Calculated properties

Formula & Space group & System & Theory & Remark & Result & measured \\
\hline
orthorhombic TaNb₅C₆ & Pmm2, No. 25 & - & PET-OMAD-S (machine-learned potential) & - & volume per atom 11.3 A^3/atom & - \\
Nb2MoN3 & P-6m2 & -1.5% uniaxial strain along [1-100] & r2SCAN meta-GGA & - & unit-cell parameter a 2.921 Å; c 16.69 Å; density 8.631 g/cm³; ⟨dNN⟩ 2.167 Å; smallest first-neighbour distance of niobium 2.185 Å; maximum first-shell bond length around niobium 2.222 Å & - \\
K4SbTaO6 & P3 & - & DFT-LDA & doubtful & directionally averaged hole effective mass (harmonic mean) 6.022 m₀ & - \\
matlockite-type BaFI & P4/nmm, No. 129 & - & r2SCAN meta-GGA & - & melting temperature 1001 K & - \\
HfZrO4 & Pc & +1.6% uniaxial strain along [010] & MACE-MPA-0 (machine-learned potential) & - & volume per atom 11.6 A^3/atom & - \\
NaCl-type CsF & - & +4.5% biaxial strain in (001), no Poisson relaxation & DFT (PBEsol) & - & computed minimum direct band gap 5.252 eV & - \\
AlAs & - & ε_biax = +2.25% in the (001) plane & GFN1-xTB (tight binding) & - & strain-induced change in total energy 4.670 meV atom⁻¹; mean biaxial stress (tension positive) 1.482 GPa & - \\
orthorhombic PtAgRhAl & Pmmm, No. 47 & - & AM05 & - & volume per atom 14.5 A^3/atom & - \\
monoclinic AlBAs₂ & Cm, No. 8 & ε_biax = +1.5% in the (001) plane & r2SCAN meta-GGA & - & near-Fermi-level density of states (DOS, window half-width ≈ 0.4 eV) 0.138 states/eV per atom & - \\
MoCoAl & P31m & - & MACE-MPA-0 (machine-learned potential) & - & volume per atom 13.5 A^3/atom & - \\
TiReS2Se2 & - & sheet & rSCAN & doubtful: it includes the strain energy of another functional's geometry & E_form -0.89 eV/atom & - \\
Ga3Al2PAs4 & R3m & +1% uniaxial strain along [0001] & DFT (PBE) & - & average lateral strain -0.176 % & - \\
rhombohedral CdCl₂ & R-3m, No. 166 & - & PBE+D3(BJ) & - & volume per atom 25.2 A^3/atom & volume 24.94 Å³/atom (diffraction) \\
alpha-Fe & - & uniaxially strained by +2.25% along [110] & DFT (PBEsol) & - & density 8.339 g/cm³; ⟨dNN⟩ 2.416 Å; smallest first-neighbour distance of iron 2.416 Å; maximum first-shell bond length around iron 2.455 Å; average lateral strain -0.599 % & unstrained Fe (alpha, Im-3m): density 7.874 g/cm³ \\
orthorhombic NbTiO₄ & Cmmm, No. 65 & - & DFT (PBE) & - & density 5.004 g/cm³; ⟨dNN⟩ 2.001 Å; unit-cell parameter a 6.678 Å; lattice parameter b 6.818 Å; c 2.985 Å; average Nb-site bond length (6 nearest neighbors) 2.040 Å & - \\
tetragonal K₅Sr₂As₃ & I4/mmm, No. 139 & - & PBE+D3(BJ) & doubtful: the gap is so narrow that the bands may be inverted & directionally averaged hole effective mass (harmonic mean) 0.380 m₀ & - \\